Simulation summary

At the PBE level, AgBiNCl (R3m) shows a calculated band gap of 0.66 eV.
According to rev-vdW-DF2, FeSbTe4 (P2/m) has a formation energy of -0.07 eV/atom.
At the PBE level, SrAuAs (P6_3/mmc) ((10-10)-plane biaxial strain: -1.5%) shows a lowest optical phonon at the zone centre (negative if imaginary) of 50.02 cm⁻¹.
At the PBE level, Na6S5O (P31m) ((0001)-plane biaxial strain: -1%) (remark: doubtful) shows a mean electronic relative permittivity of 3.643 and a long-wavelength refractive index (mean over directions) of 1.909.
According to PET-OMat-S (machine-learned potential), CdHg2Te3 (Imm2) ((010)-plane biaxial strain: -2%) has an energy relative to the unstrained cell of 5.376 meV/atom and a mean in-plane stress, positive in tension of -1.195 GPa.
At the revPBE level, PtNiSi (P6_3/mmc) shows a density of states at the Fermi level of 0.625 states/eV per atom.
In the lab, PtTe2 (layered 1T, P-3m1) shows a band gap of 0.5 eV (monolayer, scanning tunneling spectroscopy). According to PBE, PtTe2 (P-3m1) (-1.5% biaxial strain in the (10-10) plane) has a calculated band gap of 0.00 eV.
According to CHGNet 0.3.0 (machine-learned potential), tetragonal diplatinum silicide (under uniaxial strain of +3.6% in the [100] direction) (remark: doubtful) has an energy relative to the unstrained cell of 4.997 meV/atom and a uniaxial stress, positive in tension of 2.886 GPa.
At the PBEsol level, MnFeNi6 (P4/mmm) ((001)-plane biaxial strain: +0.5%) shows a volume of 10.8 Å³/atom.
When HgS (cinnabar, P3121) is measured, the transverse speed of sound is 1.27 km/s. When HgS (phase not stated) is measured, the Debye temperature is 152 K (calorimetric, extrapolated to 0 K). At the LDA level, mercury(II) sulfide (HgS) (P6_3mc) (relaxed from P63mc polymorph 1) shows a shear modulus (Hill average) of 14.88 GPa, a Young's modulus (Hill average) of 42.10 GPa, an elastic constant C33 of 100.2 GPa, an elastic constant C44 of 12.00 GPa, a transverse speed of sound in a polycrystal of 1.366 km/s and an elastic Debye temperature of 159.4 K.
According to PBE, Hf3Zr4Sn (Pmm2) has a calculated band gap of 0.00 eV.
According to revPBE, MnVBi2Br2 (Pm) (remark: not the ground state) has a density of states within about 0.2 eV of the Fermi level of 0.596 states/eV per atom, a spin polarisation near the Fermi level of 16.65 % and a largest spin moment on one atom of 3.804 μB.
At the PBE level, ordered WSe1.5Te0.5 (Imm2) (remark: doubtful) shows an electron effective mass of 0.47 m_e.
At the PBEsol level, FeCoB2 (P2_1/m) ([100]–[010] shear strain: +2.4%) shows a density of states within about 0.2 eV of the Fermi level of 0.666 states/eV per atom, a spin polarisation near the Fermi level of -67.10 %, a largest spin moment on one atom of 0.978 μB, an energy relative to the unstrained cell of 2.675 meV/atom and a shear stress of 4.735 GPa.
At the r2SCAN level, cubic perovskite RbMgF3 (Pm-3m) shows a formation energy of -3.57 eV/atom.
At the PET-OMat-S (machine-learned potential) level, copper iron diselenide (CuFeSe2) (R-3m) (initial space group R-3m) shows a shear modulus (Hill average) of 22.39 GPa, a Young's modulus (Hill average) of 60.77 GPa, an elastic constant C11 of 97.60 GPa, an elastic constant C12 of 42.87 GPa, an elastic constant C13 of 63.29 GPa and an elastic constant C33 of 113.9 GPa.
When unstrained ZnWO4 (wolframite, monoclinic, P2/c) is measured, the highest zone-centre phonon is 908 cm⁻¹ (powder, 300 K, Raman scattering). At the PBEsol level, ZnWO4 (P2/c) (-1.5% uniaxial strain along [100]) (remark: without LO-TO splitting) shows a highest zone-center phonon of 884 cm-1.
Experimentally, unstrained TiO2 (anatase, I41/amd) has an electron mass of 1 m_e (approximate). At the LAK level, titanium(IV) oxide (TiO2) (P3_221) (lattice fixed to that of SnO2) shows an electron effective mass of 1.93 m_e.
At the PBE+D3(BJ) level, SbTaS2Se2 (P-6m2) shows a density of states within about 0.2 eV of the Fermi level of 0.599 states/eV per atom.
According to MACE-MPA-0 (machine-learned potential), WMoIrPt (Pmm2) (under uniaxial strain of +2% in the [001] direction) has an energy relative to the unstrained cell of 8.388 meV/atom and a uniaxial stress, positive in tension of 8.677 GPa.
According to r2SCAN, cubic caesium tin iodide has a shear modulus (Hill average) of 8.76 GPa, a Young's modulus (Hill average) of 22.53 GPa, an elastic constant C11 of 41.89 GPa, an elastic constant C12 of 5.32 GPa and an elastic constant C44 of 5.09 GPa.
According to LDA, PbSiAs2 (R3m) (remark: doubtful: the cell is unstable against strain in DFT) has an elastic constant C11 of 74.86 GPa, an elastic constant C12 of 20.64 GPa, an elastic constant C13 of 5.32 GPa, an elastic constant C33 of 31.37 GPa and an elastic constant C44 of -5.50 GPa.
According to HSE06, Pb3ZrTi2O9 (Cmm2) has a calculated smallest direct gap of 4.298 eV.
According to r2SCAN, ordered Sn0.125Si0.875 (I-42m) (lattice fixed to that of GeSi7) has a bulk modulus of 112 GPa.
According to PET-OMAD-S (machine-learned potential), Ti2W3Cu (C2) has a lowest optical phonon at the zone centre (negative if imaginary) of 35.06 cm⁻¹.
In the lab, CrSBr (FeOCl-type layered, Pmmn) shows a = 3.5, b = 4.78 Å (powder, X-ray pair distribution function refinement, on the paper's own axes). In the lab, unstrained CrSBr (Pmmn) shows a density of 4.148 g/cm³ (single crystal, 100 K, X-ray density, single-crystal X-ray diffraction). At the rev-vdW-DF2 level, chromium thiobromide (CrSBr) (Pmmn) (under uniaxial strain of +0.8% in the [001] direction) shows a lattice constant a of 3.519 Å, a lattice constant b of 4.705 Å, a lattice constant c of 8.042 Å, a density of 4.090 g/cm³, a mean distance to the nearest neighbour of 2.423 Å and a shortest distance from S to its first shell of neighbours of 2.380 Å.
At the PBE+D3(BJ) level, CdZnO2 (P3m1) (remark: without LO-TO splitting) shows a highest zone-center phonon of 529 cm-1.
According to PBEsol, KSc2AgO4 (C2/m) (under uniaxial strain of +1.5% in the [100] direction) has a lattice constant a of 12.65 Å, a lattice constant b of 3.199 Å, a lattice constant c of 5.535 Å, a density of 4.714 g/cm³, a mean distance to the nearest neighbour of 2.131 Å and a shortest distance from Ag to its first shell of neighbours of 2.213 Å.
At the PBEsol level, Hf6CoNi3Si6 (Cm) ((001)-plane biaxial strain: -1.5%) shows a longest distance from Si to its first shell of neighbours of 2.835 Å and a strain normal to the (001) plane of 1.117 %.
According to rSCAN, ordered Cd0.4Zn0.6S (R3m) (remark: doubtful: it includes the strain energy of another functional's geometry) has a formation energy of -0.87 eV/atom.
According to PBE, Nb2S5 (Pbam) (remark: doubtful) has a lattice constant a of 6.257 Å.
According to revPBE, lithium manganese dioxide (LiMnO2) (P2/c) (under an applied pressure of 6 GPa) has a magnetic moment of 0.00 μB/atom.